DFT results

Compound	Space group	Case	Functional	Remark	Result	measured
Sc4CSeS2	Imma	Imma-type order, 62% pairs of dissimilar atoms	GGA-PBEsol	-	v_t (polycrystal) 4.228 km/s; elastic-constant Debye temperature T_D 545.6 K	-
LaPtSbO6	P-31m	-	GGA-PBEsol	-	ΔE_f -1.83 eV/atom	-
Ir3Pt2Al5	P4/mmm	+2% biaxial strain in the (001) plane	MACE-MPA-0 (machine-learned potential)	-	cell volume per atom 14.2 Å3/atom	-
VSn4S6Se4	P3m1	-	HSE06+D3(BJ)	-	cell volume per atom 21.9 Å3/atom	-
Pt2RhCoAl4	Cmmm	-	GGA-PBEsol	-	elastic-constant Debye temperature T_D 424.9 K	-
KPdF6	R-3m	-3.6% strain along the [1-100] axis, no transverse cell relaxation	MACE-MPA-0 (machine-learned potential)	-	energy difference ΔE with respect to the unstrained lattice 1.218 meV per atom; uniaxial normal stress (compression negative) -0.671 GPa	-
HgCN2	P2_1/c	under biaxial strain of -1% in the (001) plane	DD-r2SCANH	-	computed energy gap 3.63 eV	-
Lu4BiSbS4	P4/mmm	-	HSE06 hybrid DFT	doubtful	density of electronic states g(E) within roughly 0.2 eV on either side of the Fermi level 0.410 states/eV per atom	-
gamma-Ti3O5	C2/c	-2.4% uniaxial deformation along [100]	r2SCAN meta-GGA	-	density of electronic states g(E) within roughly 0.4 eV on either side of the Fermi level 0.649 states/eV per atom; energy difference ΔE with respect to the unstrained lattice 3.232 meV per atom; uniaxial normal stress (compression negative) -3.835 GPa	-
CaCdOS	P63mc	on the lattice of CaZnOS	GGA-PBEsol	-	mean nearest-neighbour (NN) spacing 2.203 angstrom; mean radius of the first coordination shell around the cadmium site 2.067 angstrom	-
Sb2O5	C2/c	-	r2SCAN meta-GGA	-	a-axis lattice constant 12.69 angstrom; b lattice parameter 4.802 angstrom; cell length c 5.450 angstrom; density 6.662 g cm⁻³; mean nearest-neighbour (NN) spacing 1.946 angstrom; interaxial angle β in the conventional cell 103.8 degrees	a = 12.65, b = 4.78, c = 5.42 Å (powder, X-ray diffraction, on the paper's own axes), density 6.7 g/cm³
NbSn2PtTe8	P3m1	-	vdW-DF2	-	density of electronic states g(E) within roughly 0.4 eV on either side of the Fermi level 0.596 states/eV per atom	-